Compound & Symmetry & Theory & Result & measured \\
\hline
CIn$_{2}$NSc$_{6}$ & Fm$\bar{3}$m, #225 & PBEsol & bulk modulus 110 GPa & - \\
In$_{2}$LaRh & Cmcm, #63 & rev-vdW-DF2 & volume 23.5 Å³ per atom & volume = 22.85 Å³/atom (diffraction) \\